First-principles data

r2SCAN meta-GGA predicts that tetragonal SnY<sub>2</sub>CaO (P4/mmm) has a volumetric mass density of 5.397 g/cm3, an average nearest-neighbor distance of 2.580 Å, a unit-cell edge length a of 4.762 Å, a c-axis lattice parameter of 4.784 Å and an average distance from the O site to its 6 nearest neighbors of 2.385 Å.

r2SCAN meta-GGA predicts that tetragonal VTlCs<sub>2</sub>Se<sub>4</sub> (I-42m) (at 1 GPa) has an ε(0) of 10.9.

HSE06 hybrid DFT predicts that orthorhombic Ir<sub>3</sub>Mg (Imm2) has a V/N of 14.2 Å^3/atom.

DFT (PBEsol) predicts that rhombohedral NaRb<sub>4</sub>H<sub>5</sub> (R-3m) has a bulk modulus B<sub>0</sub> of 14 GPa.

r2SCAN meta-GGA gives hexagonal ZnSe a unit-cell edge length a of 3.999 Å, a c-axis lattice parameter of 6.571 Å, a volumetric mass density of 5.267 g/cm3, an average nearest-neighbor distance of 2.453 Å, a minimum distance from Se to its nearest neighbors of 2.453 Å and a largest Se–ligand distance in the first coordination shell of 2.458 Å. Measurements on it find a = 3.996 Å (wurtzite, 298 K) and a density of 5.26 g/cm³ (wurtzite, 300 K).

DFT-LDA predicts that open-framework Si (Si24) (Cmcm) (+0.8% uniaxial strain along [010]) has a V/N of 21.3 Å^3/atom. Experiment gives unstrained Si (Fd-3m) a volume of 20.02 Å³/atom (298 K, diffraction).

DFT (PBEsol) gives rhombohedral GeSi<sub>7</sub>C<sub>2</sub> (R3m) (-2% biaxial strain in the (0001) plane) a V/N of 15.7 Å^3/atom.

RPA@r2SCAN gives trigonal Hf<sub>2</sub>N<sub>2</sub>Se (P-3m1) an E<sub>f</sub> of -1.76 eV atom⁻¹.

HSE06 hybrid DFT predicts that monoclinic CaSr<sub>3</sub>Se<sub>8</sub> (P2) (+2.4% uniaxial strain along [001], other dimensions held) has a theoretical E<sub>g</sub> (direct) of 1.469 eV, a strain-induced change in total energy of 2.839 meV/atom and a σ (uniaxial, tension positive) of 1.291 GPa.

HSE06 hybrid DFT gives orthorhombic FeV<sub>5</sub> (Cmmm) a V/N of 12.3 Å^3/atom.

rSCAN predicts that Mg3Zr4Al (P4/mmm) has an E<sub>f</sub> of -0.04 eV atom⁻¹.

r2SCAN meta-GGA gives tetragonal Cd<sub>2</sub>RbCsP<sub>2</sub> (P4mm) (-1.6% biaxial strain in the (001) plane) (remark: without LO-TO splitting) a maximum zone-center phonon frequency (no LO-TO splitting) of 254 1/cm.

vdW-DF2 gives trigonal MoTiSi<sub>2</sub>C<sub>4</sub> (P3m1) (at 4 GPa) a N(E) within ~0.2 eV of E<sub>F</sub> of 0.253 states/eV per atom.

PET-OMAD-S (machine-learned potential) gives CaAl2Se4 (I-42m) (remark: without LO-TO splitting) a maximum zone-center phonon frequency (no LO-TO splitting) of 412 1/cm.

PET-MAD-S 1.6 (machine-learned potential) predicts that La2TeS (R3m) (remark: without LO-TO splitting) has a maximum zone-center phonon frequency (no LO-TO splitting) of 240 1/cm.

HSE06 hybrid DFT gives Na2LiTaS4 (P-42m) (-2% uniaxial strain along [100]) a c-axis lattice parameter of 6.119 Å, a volumetric mass density of 2.099 g/cm3, an average nearest-neighbor distance of 2.441 Å, a minimum distance from Li to its nearest neighbors of 2.500 Å, a largest Li–ligand distance in the first coordination shell of 2.500 Å and a mean lateral strain ε<sub>lat</sub> of 0.149 %.